Computed values

With GGA-PBEsol, we obtain for ZnNiO₂ in R-3m, no. 166 a maximum local spin moment of 1.520 μ_B.
With r²SCAN, we obtain for Mn₂CoB₂O₆ in Pnnm, no. 58 a maximum local spin moment of 4.570 μ_B.
Calculations on LiCr₃O₈ in Pnnm, no. 58 (+2% axial strain along [001] at fixed cross-section) with r²SCAN0 (remark: not the ground state) yield a maximum local spin moment of 2.438 μ_B.
With LDA+U, we obtain for β-Cu₂P₂O₇ a maximum local spin moment of 0.669 μ_B.
Calculations on FeSbO₄ in F222, no. 22 with HSE yield a maximum local spin moment of 4.010 μ_B.
With PBE+U, we obtain for MnZnZrO₄ in P4₃22, no. 95 a maximum local spin moment of 4.580 μ_B.
With PBE+U, we obtain for NaNiTeO₄ in Imma, no. 74 a maximum local spin moment of 1.780 μ_B.
Calculations on NaGdO₂ in I4₁/amd, no. 141 with LDA+U yield a maximum local spin moment of 6.860 μ_B.
Calculations on a freestanding sheet of CrPS₄ with rSCAN yield a maximum local spin moment of 2.734 μ_B.
With PW91, we obtain for GdAgAl₃ in I4mm, no. 107 a maximum local spin moment of 6.970 μ_B.
Calculations on Na₄V₅O₁₂ in P-3, no. 147 with PBE+U yield a maximum local spin moment of 1.790 μ_B.
Experiment gives unstrained CuCrS2 (R3m) an ordered moment of 2.37 μB (for Cr, by neutron diffraction). Calculations on CuCrS2 in R3m (+3% biaxial strain in the (0001) plane, other dimensions held) with LAK yield a maximum local spin moment of 3.095 μ_B.
With PBE+U, we obtain for EuGa₂Se₄ in Cccm, no. 66 a maximum local spin moment of 6.740 μ_B.
Calculations on PbCr3O4F6 in Fm-3m with r²SCAN yield a maximum local spin moment of 2.460 μ_B.
With GGA-PBE, we obtain for CrAlO₂Cl₂ in Pmm2, no. 25 (-1.5% axial strain in the [010] direction) a maximum local spin moment of 2.347 μ_B.
Calculations on FeNi₂As₂O₈ in Cmce, no. 64 with r²SCAN yield a maximum local spin moment of 3.670 μ_B.